DFT results

Task: estimate the GGA-PBE result for InGaNAs (R3m, No. 160).
Answer: formation energy -0.1 eV/atom

Experiment gives CdS (F-43m) a formation enthalpy of -147.6 kJ/mol (powder, 298 K, oxide melt drop solution calorimetry).
Task: estimate the PBE+D3(BJ) result for zinc-blende cadmium monosulfide (F-43m, No. 216).
Answer: formation energy -0.7 eV/atom

Task: estimate the r²SCAN result for the calcium zinc oxide Ca3ZnO4 (Pm-3m, No. 221).
Answer: formation energy -2.7 eV/atom

Task: estimate the optB88-vdW result for the lead titanium hafnium oxide PbTi2HfO6 (P4/mmm, No. 123) (remark: doubtful: it includes the strain energy of another functional's geometry).
Answer: formation energy -2.8 eV/atom

In experiments on ZnS (β, F-43m), the formation enthalpy is -203 kJ/mol.
Q: What does GGA-PBEsol give for 6H-ZnS (P63mc)?
A: The formation energy is -0.8 eV/atom.

Q: What does GGA-PBE give for PdSe (P42/m) (remark: doubtful: it includes the strain energy of another functional's geometry)?
A: The formation energy is -0.2 eV/atom.

Q: What does LDA give for Ru2GeSi (P2_1, No. 4) (remark: doubtful: it includes the strain energy of another functional's geometry)?
A: The formation energy is -0.5 eV/atom.

Q: What does GGA-PBEsol give for intermetallic CdCu5 (P6/mmm, No. 191)?
A: The formation energy is 0.1 eV/atom.

Q: What does PET-OMat-S (machine-learned potential) give for the hafnium chromium carbide HfCrC (P3m1, No. 156)?
A: The formation energy is -0.3 eV/atom.

Q: What does GGA-PBEsol give for the yttrium aluminum phosphide Y3AlP4 (Pm-3m, No. 221)?
A: The formation energy is -1.2 eV/atom.

Task: estimate the GGA-PBEsol result for intermetallic IrCuAl (F-43m, No. 216).
Answer: formation energy 0.0 eV/atom

Q: What does PET-MAD-S 1.6 (machine-learned potential) give for Pb2TeS (R-3m, No. 166)?
A: The formation energy is -0.6 eV/atom.

Task: estimate the GGA-PBEsol result for Hf3WO8 (Amm2).
Answer: formation energy -3.1 eV/atom

Q: What does SevenNet-0 (machine-learned potential) give for the magnesium zinc oxide Mg5ZnO6 (C2/m, No. 12)?
A: The formation energy is -2.5 eV/atom.

Task: estimate the GGA-PBE result for W2MoSi6 (C222).
Answer: formation energy -0.3 eV/atom

Task: estimate the PET-MAD-S 1.6 (machine-learned potential) result for Sc2In3AlN6 (Pmm2).
Answer: formation energy -0.9 eV/atom

Task: estimate the GGA-PBEsol result for Co4N (P-43m).
Answer: formation energy 0.2 eV/atom

Q: What does GGA-PBE give for intermetallic MnFe2Pt4Ni5 (Pmmm, No. 47) (remark: doubtful: it includes the strain energy of another functional's geometry)?
A: The formation energy is -0.2 eV/atom.

Task: estimate the GGA-PBEsol result for GeSi9C4 (Cm, No. 8).
Answer: formation energy 0.2 eV/atom

Q: What does PBE+D3(BJ) give for In5P2AsSb2 (Cm, No. 8) (remark: doubtful: it includes the strain energy of another functional's geometry)?
A: The formation energy is -0.1 eV/atom.

Q: What does PET-OMAD-S (machine-learned potential) give for PtPdTe4 (P21/c) (remark: doubtful: it includes the strain energy of another functional's geometry)?
A: The formation energy is -0.3 eV/atom.

Q: What does GGA-PBE give for the indium copper sulfide InCuS (Cmme, No. 67)?
A: The formation energy is 0.0 eV/atom.

Q: What does GGA-PBE give for a sheet of HfTaSe2Te2 (remark: doubtful: it includes the strain energy of another functional's geometry)?
A: The formation energy is -0.8 eV/atom.

Q: What does GGA-PBEsol give for intermetallic NbW3 (Pm-3m, No. 221)?
A: The formation energy is 0.5 eV/atom.

Task: estimate the r²SCAN result for the lead lanthanum aluminum oxide PbLaAlO4 (I4mm, No. 107).
Answer: formation energy -2.9 eV/atom

Q: What does optB88-vdW give for SbTaBi2F2 (P-6m2, No. 187)?
A: The formation energy is -0.7 eV/atom.

Q: What does revPBE give for yttrium orthoniobate (YNbO4) (P-4m2, No. 115)?
A: The formation energy is -2.7 eV/atom.

Task: estimate the revPBE result for intermetallic PdAuSn8 (C222, No. 21) (remark: doubtful: it includes the strain energy of another functional's geometry).
Answer: formation energy -0.1 eV/atom

Q: What does r²SCAN+D3(BJ) give for AlB7As8 (Pmm2)?
A: The formation energy is 0.4 eV/atom.

Task: estimate the PET-MAD-S 1.6 (machine-learned potential) result for Cu6SeS5 (P3m1).
Answer: formation energy -0.3 eV/atom

Task: estimate the vdW-DF-C09 result for the nickel tin sulfide NiSnS3 (R3m, No. 160).
Answer: formation energy -0.5 eV/atom

Q: What does MACE-MPA-0 (machine-learned potential) give for the lithium zinc tin sulfide Li2ZnSnS4 (I-42m, No. 121)?
A: The formation energy is -0.9 eV/atom.